Bi₂ZnRa₂ (space group C2/c), V_{Ra}⁰ defect, relative to the pure elements, supercell of 30 atoms
functional: HSE
remark: doubtful: it includes the strain energy of another functional's geometry
formation enthalpy: 3.60 eV

GeSiC (space group I4₁md), (110) slab, film thickness 3.6 Å
functional: mBEEF
work function: 4.88 eV

TiMoGe (space group Pnma)
functional: r²SCAN
volume: 15.8 Å³ per atom

TaIr2 (space group I41/amd)
functional: GGA-PBEsol
volume: 15.0 Å³ per atom

Ni₂PdCo (space group I4̄m2), (100) slab, film thickness 8.9 Å
functional: HISS
remark: doubtful: it includes the strain energy of another functional's geometry
surface energy: 1.02 J m-2

wadsleyite (magnesium orthosilicate), Fe_{Mg} defect (site 2 of 3), substituted fraction x = 1/16
functional: optB88-vdW
total magnetic moment per cell: 4 μ_B
max. atomic spin moment m_s: 3.530 μ_B

U₂N₂Te (space group I4/mmm), C_{N} defect, substituted fraction x = 1/10
functional: r²SCAN
remark: doubtful: it includes the strain energy of another functional's geometry
energy of substitution: 2.75 eV

VTi₂WO₈ (space group Cmmm), P_{O} defect (next to 2 Ti and 1 V), substituted fraction x = 1/16
functional: r2SCAN+D3(BJ)
remark: not the ground state
electronic DOS in a window of about ±0.4 eV centered on the Fermi energy: 0.297 states/eV per atom
spin polarization around the Fermi energy: 53.67 %
total magnetic moment per cell: 5 μ_B
max. atomic spin moment m_s: 2.069 μ_B

α-zinc orthovanadate
functional: HSE
remark: doubtful: it includes the strain energy of another functional's geometry
formation enthalpy: -2.04 eV atom⁻¹

ScNaK₂F₆, (100) slab, ca. 12 Å thick
functional: GGA-PBEsol
ionization energy: 6.80 eV

γ-molybdenum monocarbide, Co_{Mo} defect, substituted fraction x = 1/18
functional: PBEsol+DMFT
largest paramagnetic-state d-shell local moment at long times: 0.198 μ_B
maximum instantaneous local moment of a d shell: 1.706 μ_B

NiCoCaSi₂ (space group I4̄m2), (100) slab, film thickness 5.8 Å
functional: r²SCAN
electronic DOS in a window of about ±0.2 eV centered on the Fermi energy: 0.573 states/eV per atom

MgRuGa (space group I4mm), (110) surface, 9.0 Å film
functional: DFT-LDA
electronic DOS in a window of about ±0.2 eV centered on the Fermi energy: 0.728 states/eV per atom

Pb₄STeSe₂ (space group P2₁/m)
functional: HSE12
remark: doubtful: it includes the strain energy of another functional's geometry
energy relative to the composition-weighted average of Pb₄SSe₃ and Pb₄STe₃ in their R3̄m forms: 7.954 meV per atom

SrP2 (space group P21/c), Sb substituting for P (site 2 of 3), 1 in 24
functional: GGA-PBEsol
energy of substitution: 0.62 eV

Nb3Te4 (space group P63/m), Ca substituting for Nb, 1 in 12
functional: rev-vdW-DF2
electronic DOS in a window of about ±0.4 eV centered on the Fermi energy: 0.467 states/eV per atom

NpOSe (space group P4/nmm)
functional: GGA-PBEsol
net spin moment: 1.00 Bohr magnetons per atom

TiAl2Cl8 (space group C2/c), neutral Ti vacancy, 44-atom cell, from the pure elements
functional: r2SCAN+D3(BJ)
formation enthalpy: 2.21 eV

γ-lithium orthothiophosphate, I_{S} defect (site 2 of 3), substituted fraction x = 1/16
functional: rMS-RPBEl
remark: doubtful: it includes the strain energy of another functional's geometry
energy of substitution: 1.49 eV

Rb₃OI (space group P6₃/mmc)
functional: MS-PBEl
computed E_gap: 1.47 eV

AlCoF₆ (space group R3̄), Sn_{Al} defect, substituted fraction x = 1/4
functional: r²SCAN
remark: doubtful: the run may have ended in a false, metastable or unconverged electronic or spin state
electronic DOS in a window of about ±0.4 eV centered on the Fermi energy: 0.224 states/eV per atom
spin polarization around the Fermi energy: -100 %
total magnetic moment per cell: 15 μ_B
max. atomic spin moment m_s: 3.148 μ_B

AuV (space group P2₁/m), (100) slab, film thickness 10.9 Å
functional: HISS
computed E_gap: 0.00 eV

silicon dioxide (SiO₂) (space group P2₁/c), (001) slab, film thickness 4.1 Å
functional: GGA-PBEsol
surface energy: 0.53 J m-2
measured: SiO2 (amorphous, fused silica): mean surface energy 0.3 J/m² (approximate, solid-vapour)

BiMnSe3 (space group P21/m), (010) surface, 3.6 Å film
functional: HSE
remark: doubtful: it includes the strain energy of another functional's geometry
surface energy: 0.11 J m-2

VTaO₅ (space group P4/n)
functional: GGA-PBEsol
volume: 13.1 Å³ per atom
measured: VTaO5 (Pnma): volume 16.19 Å³/atom (diffraction)

AlWC₂ (space group P3m1), Al_{C}⁰ defect (next to 1 Al and 3 W), 36-atom host supercell
functional: HLE17
electronic DOS in a window of about ±0.4 eV centered on the Fermi energy: 0.397 states/eV per atom

Sn₃CaS₄ (space group Cmmm), As_{S} defect (next to 2 Ca and 4 Sn), substituted fraction x = 1/16
functional: r²SCAN
remark: doubtful: the cells may differ in a second way, such as a distortion that only some of them made, so their differences needn't come from the stated change
energy of substitution: 1.29 eV

MoW₂Ta (space group Imm2), W_{Mo}⁰ defect, 36-atom host supercell
functional: r²SCAN
electronic DOS in a window of about ±0.4 eV centered on the Fermi energy: 0.394 states/eV per atom

PtTa₅ (space group C2/m), (100) slab, film thickness 4.8 Å
functional: GGA-PBEsol
surface energy: 3.48 J m-2

Ni₅MnP (space group P4/mmm), Cu_{Ni} defect (11-fold site), substituted fraction x = 1/20
functional: HSE
electronic DOS in a window of about ±0.4 eV centered on the Fermi energy: 0.258 states/eV per atom
spin polarization around the Fermi energy: 3.73 %
total magnetic moment per cell: 23.13 μ_B
max. atomic spin moment m_s: 4.181 μ_B

RhMgSi₂ (space group Cmcm)
functional: r²SCAN
unit cell dimension a: 3.733 angstrom
b-axis length: 8.941 angstrom
cell length c: 7.236 angstrom
ρ: 5.044 g cm⁻³
mean nearest-neighbour (NN) spacing: 2.485 angstrom
minimum nearest-neighbour distance: 2.468 angstrom

rubidium hexafluorobismuthate (RbBiF₆) (space group R3̄), V_{F}⁰ defect, relative to the pure elements, supercell of 24 atoms
functional: r2SCAN+D3(BJ)
formation enthalpy: 2.67 eV